GGA-PBEsol gives famatinite-type In₀.₇₅Ga₀.₂₅As an average volume per atom of 26.8 A^3/atom. PET-OMat-S (machine-learned potential) gives ZrTi₆C₂N₅ in Cm an average volume per atom of 10.2 A^3/atom. EAM (force field) gives Au₈Ag₃ intermetallic in C2/m (+3% biaxial strain in the (001) plane) an average volume per atom of 17.1 A^3/atom. GGA-PBEsol gives Li₂CuAsS₄ in I-42m an average volume per atom of 18.9 A^3/atom. GGA-PBEsol gives the silver copper selenide Ag₃CuSe₂ in R-3m an average volume per atom of 27.0 A^3/atom. r²SCAN predicts that RbK4AuAs2 in R-3m has an average volume per atom of 32.4 A^3/atom. rev-vdW-DF2 gives C2GeSi in R3m (-3% biaxial strain in the (0001) plane) an average volume per atom of 11.5 A^3/atom. r2SCAN+rVV10 gives SnClI in Pnma an average volume per atom of 31.6 A^3/atom. GGA-PBEsol gives wurtzite-derived beryllium silicon nitride (-0.5% biaxial strain in the (010) plane) an average volume per atom of 8.3 A^3/atom. In experiments on unstrained BeSiN2 (Pna21), the volume is 8.36 Å³/atom (diffraction). PET-OMat-S (machine-learned potential) predicts that Pd2CuSn in P4/mmm (at 4 GPa) has an average volume per atom of 15.4 A^3/atom. HSE06+D3 predicts that C₆H₁₆O₁₄ in P-1 has an average volume per atom of 7.2 A^3/atom. In the lab, C6H16O14 (P-1) shows a volume of 7.50 Å³/atom (295 K, diffraction). GGA-PBEsol predicts that face-centered cubic titanium has an average volume per atom of 16.6 A^3/atom. In the lab, Ti (P63/mmc) shows a volume of 17.64 Å³/atom (diffraction).